Computed values

[r²SCAN+SOC] Sc2CoNiGa10 (P4/mmm), neutral Ga vacancy (next to 8 Ga and 4 Sc), 28-atom cell: density of states within about 0.4 eV of the Fermi level = 0.326 states/eV per atom
[mBEEF] CoPS (Pmn21), (010) surface, 4.4 Å film: work function = 5.40 eV
[GGA-PBEsol] TiTaMn, (110) film, about 11 Å thick: work function = 4.53 eV
[HSE] La₂Ag₂O₅(100) slab (C2/m), 12.3 Å thick: computed band gap = 0.00 eV
[BEEF-vdW] Ta₃NbCr₈ (P4̄m2): density of states within about 0.4 eV of the Fermi level = 1.090 states/eV per atom
[GGA-PBEsol] cerium disulfide (CeS₂) (P4/nmm), (100) surface plane, 4.0 Å thick: ionization potential = 6.67 eV
[GGA-PBEsol] TaVO₅ (P1̄): volume = 11.1 Å³ per atom [experimental value: TaVO5 (Pnma): volume = 16.19 Å³/atom (diffraction)]
[r²SCAN] Au₉Sn(100) slab (C2/m), 18.6 Å thick: surface energy = 0.89 J/m²
[GGA-PBEsol] BaSr₂Zn (P4mm): elastic constant C33 = 26.45 GPa, elastic constant C44 = 12.11 GPa, Poisson's ratio (Hill average) = 0.220, longitudinal speed of sound in a polycrystal = 2.884 km/s, transverse speed of sound in a polycrystal = 1.728 km/s, elastic Debye temperature = 164.7 K
[GGA-PBEsol] PdAl₂ (Fm3̄m), Mn on the Pd site (Mn_Pd), 1 out of 16: spin polarisation near the Fermi level = -6.12 %, largest spin moment on one atom = 2.265 μB
[r²SCAN] LiFeSnPbO6 (R3) (remark: doubtful: the run may have ended in a false, metastable or unconverged electronic or spin state): volume = 11.5 Å³ per atom
[HSE06+D3(BJ)] tetradymite (Bi₂Te₂S), P on the Te site (P_Te), 1 out of 14: computed widest gap near the Fermi level = 0.431 eV, computed gap between filled and empty levels = 0.000 eV [experimental value: undoped Bi2Te2S (R-3m): band gap = 0.22 eV (polycrystal, from the Seebeck coefficient against temperature)]
[N12] Rh₅Sn (Cmmm): density of states within about 0.2 eV of the Fermi level = 1.266 states/eV per atom
[PBEsol+DMFT] CuAuF₅ (C2/c), neutral Cu vacancy defect (Vac_Cu), 28-atom supercell: largest lasting moment of a d shell in the paramagnet = 0.968 μB, largest instantaneous moment of a d shell = 0.990 μB
[r²SCAN0] MgPbSSe (P6̄m2), neutral Se-on-Pb antisite (Se_Pb), 32-atom supercell: computed widest gap near the Fermi level = 1.932 eV, computed gap between filled and empty levels = 1.932 eV
[SevenNet-0 (machine-learned potential)] Pd₅Se (C2/m): volume = 15.9 Å³ per atom